SnMgTl2Se4 (I-42m) by r2SCAN+rVV10 → volume 28 Å³/atom
Zn15Ni2Sr2 (R-3m) by r²SCAN → volume 16 Å³/atom
Ag4SeF3 (I4/mmm) by r²SCAN → volume 16 Å³/atom
C6N4S2Cl2 (P2_1/c) by r2SCAN+rVV10 → volume 15 Å³/atom [measured: volume 15.53 Å³/atom (293 K, diffraction)]
TiK3Br7 (Cm) by r2SCAN+rVV10 → volume 33 Å³/atom
Cs5Sb2I2 (Cmce) by r2SCAN+rVV10 → volume 51 Å³/atom
NbMg2N3 (Cmc2_1) by r²SCAN → volume 13 Å³/atom
PaInAg2I8 (P-1) by r2SCAN+rVV10 → volume 40 Å³/atom
SnF4 (I4_1/amd) by r²SCAN → volume 12 Å³/atom [measured: SnF4 (I4/mmm): volume 13.01 Å³/atom (diffraction)]
CaGeSe2 (P21/m) by r2SCAN+rVV10 → volume 25 Å³/atom
HoCaNaH6 (P-6) by r²SCAN → volume 11 Å³/atom
Mn2Th2Ge2C (C2/m) by r²SCAN → volume 19 Å³/atom
Ba(NO2)2·H2O (P6_5) by r²SCAN → volume 13 Å³/atom [measured: volume 12.90 Å³/atom (diffraction)]
PtCoCa2N (P4/mmm) by r²SCAN → volume 17 Å³/atom
NaGeNbO5 (C2/c) by r²SCAN → volume 13 Å³/atom [measured: NaGeNbO5 (P21/c): volume 12.87 Å³/atom (diffraction)]
ErDySm2N4 (P2/m) by r²SCAN → volume 15 Å³/atom
Sr2Ir3PdAs4 (P-4m2) by r²SCAN → volume 19 Å³/atom
Co4Mn3As (I4/mmm) by r²SCAN → volume 12 Å³/atom
GaAg2 (P-62m) by r²SCAN → volume 17 Å³/atom
Pt2Pd5La5 (C2/m) by r²SCAN → volume 24 Å³/atom
Sr3Rh2O7 (I4/mmm) by r²SCAN → volume 13 Å³/atom
PdZnTl2F6 (P4/mmm) by r²SCAN → volume 15 Å³/atom
Au3Zn (Cmce) by r²SCAN → volume 17 Å³/atom [measured: volume 16.26 Å³/atom (diffraction)]
Ba2Pd6GaP (R-3m) by r²SCAN → volume 21 Å³/atom
KYPdCl6 (P312) by r2SCAN+rVV10 → volume 29 Å³/atom
La5AsS5 (C2/m) by r2SCAN+rVV10 → volume 28 Å³/atom
Ag8SrTe6 (R-3) by r2SCAN+rVV10 → volume 27 Å³/atom
C10H10N2O3 (P-1) by r2SCAN+rVV10 → volume 8 Å³/atom
Ni4Zr2ScGe2Si2 (Immm) by r²SCAN → volume 15 Å³/atom
HfSc3Si8 (Pmm2) by r²SCAN → volume 17 Å³/atom
Cu2Mg3(AsO4)3 (C2/c) by r2SCAN+U → volume 12 Å³/atom
Sr2IrSi (R3m) by r2SCAN+rVV10 → volume 31 Å³/atom